Calculated properties

[DFT-r2SCAN] CuAlSiSe4 (I-4, No. 82): volume = 23.2 Å³/atom
[derived from AMSET without the carriers' screening of phonons (r2SCAN's bands fitted to HSE06's, with spin-orbit coupling), and from the phonons' Boltzmann equation (r2SCAN+rVV10)] SiTe2 (C2/c, No. 15): peak figure of merit with holes at 600 K for the lattice scaled from 300 K = 0.552
[r2SCAN+rVV10, with independent particles] K5Hg2Te5 (C2/m): film's extinction coefficient k at 365 nm = 0.72, film's refractive index n at 365 nm = 2.39
[DFT-r2SCAN] Hf4MoIr3 (I4/mmm, No. 139): calculated band gap = 0.00 eV
[DFT-r2SCAN] CdAs2O6 (P-31m, No. 162): magnetic moment = 0.00 μB/atom
[DFT-r2SCAN] MnFe2Ge3 (Cmmm, No. 65): volume = 14.7 Å³/atom
[r2SCAN+U] FeOF (P42/m): formation energy = -2.12 eV/atom
[r2SCAN+rVV10] CrReO4 (C2/m, No. 12): volume = 10.2 Å³/atom [expt.: volume = 10.23 Å³/atom (diffraction)]
[HSE06+D3] P (C2/m, No. 12): formation energy = 0.26 eV/atom [expt.: P (phase not stated): formation enthalpy = -4.2 kcal/mol (relative to solid P4)]
[r2SCAN+rVV10] Ga4SnSb2Se (I-42m, No. 121), temperature: 300, grain: 1: lattice thermal conductivity along c at 300 K by the Boltzmann equation in r2SCAN = 9.66 W/(m K)
[DFT-HSE06] InGa3Se4 (P6_3mc, No. 186): calculated band gap = 1.68 eV
[DFT-r2SCAN] Y2Cu2Ge3 (Cmcm, No. 63): density = 6.83 g/cm³, energy above competing phases = 12 meV/atom, cohesive energy = 4.63 eV/atom, states at Fermi level = 0.22 per eV per atom